Q: What does HSE06 hybrid DFT give for a (11-20)-oriented surface of CuCrS<sub>2</sub> (copper chromium sulfide) in R3m (3.5 Å thick film)?
A: The maximum site-projected spin moment is 3.345 μB.

Q: What does PBE+D3(BJ) give for Cd<sub>8</sub>Zn<sub>8</sub>SbSe<sub>11</sub>Te<sub>4</sub> in Fmm2 (remark: doubtful)?
A: The maximum site-projected spin moment is 0.003 μB.

Q: What does DFT (PBEsol) give for H<sub>4</sub>MnO<sub>2</sub>Cl<sub>2</sub> in C2/m (remark: not the ground state)?
A: The maximum site-projected spin moment is 4.456 μB.

Task: estimate the r2SCAN meta-GGA result for double perovskite Ba<sub>2</sub>MnMoO<sub>6</sub>.
Answer: maximum site-projected spin moment 4.456 μB
In experiments on it, the ordered moment is 4.04 μB (cubic rock-salt-ordered double perovskite, powder, for Mn, neutron diffraction).

Q: What does DFT-LDA give for a neutral germanium vacancy defect (next to 1 Ge and 3 Si) in SiGe in P-3m1 (-1.2% biaxial strain in the (0001) plane, 32-atom supercell)?
A: The maximum site-projected spin moment is 0.000 μB.

Q: What does r2SCAN meta-GGA give for ZrRuO<sub>4</sub> (zirconium ruthenium oxide) in Cmmm?
A: The maximum site-projected spin moment is 1.149 μB.

Q: What does DFT (PBE) give for manganese incorporated on the cadmium sublattice (site 5 of 6) in Cd<sub>3</sub>S<sub>2</sub>Se in P3m1 (1 out of 18)?
A: The maximum site-projected spin moment is 4.128 μB.

Task: estimate the DFT (PBEsol) result for the (100) surface of Sr2FeO3Cl in P4/nmm (5.8 Å film) (remark: not the ground state; doubtful: differences from other cells or methods may come from unequal k-meshes, smearings or other settings).
Answer: maximum site-projected spin moment 3.169 μB

Task: estimate the DFT (PBEsol) result for Cu substituting for Pb in a sheet of PbSn3O4 (1 in 4).
Answer: maximum site-projected spin moment 0.539 μB

Q: What does HSE06 hybrid DFT give for MnFeS<sub>2</sub>O<sub>8</sub> in C2/m?
A: The maximum site-projected spin moment is 4.625 μB.

Q: What does r2SCAN+rVV10 give for an ultrathin sheet of monoclinic MnC2O6 in P2_1/c (1 layer)?
A: The maximum site-projected spin moment is 3.030 μB.

Task: estimate the r2SCAN meta-GGA result for lead incorporated on the scandium sublattice in ScIn<sub>2</sub>AlO<sub>6</sub> (scandium indium aluminum oxide) in R3 (1 out of 4).
Answer: maximum site-projected spin moment 0.241 μB